First-principles data

Rb4ZnPAs in R3m was studied in MACE-MPA-0 (machine-learned potential), where its C44 equals 2.97 GPa, its νH equals 0.331, its polycrystalline P-wave velocity equals 2.668 km/s, its transverse elastic wave velocity in the polycrystal equals 1.341 km/s and its Debye temperature from elastic constants equals 130.4 K.
Sr2FeMoO6 in Fm-3m (at 4.5 GPa) was studied in DFT-PBE, where its net magnetic moment μ equals 0.40 Bohr magnetons per atom. Experimentally, Sr2FeMoO6 (I4/m) at ambient pressure has a saturation moment per atom of 0.3 μB (magnetization).
Within PET-OMAD-S (machine-learned potential), rutile TiO2 in P42/mnm ((100) biaxial strain, ε = -2.4%) is found to have a volume of 10.1 Å³ per atom. In experiments on unstrained TiO2 (P42/mnm), the volume is 10.41 Å³/atom (diffraction).
Within rigid-ion Morse (force field), Sn2SrCaO6 in Fm-3m is found to have a modulus of rigidity (Hill average) of 93.62 GPa, a polycrystalline Young's modulus (Hill) of 234.3 GPa, a C11 of 300.9 GPa, a C12 of 85.20 GPa, a C44 of 85.18 GPa and a νH of 0.251.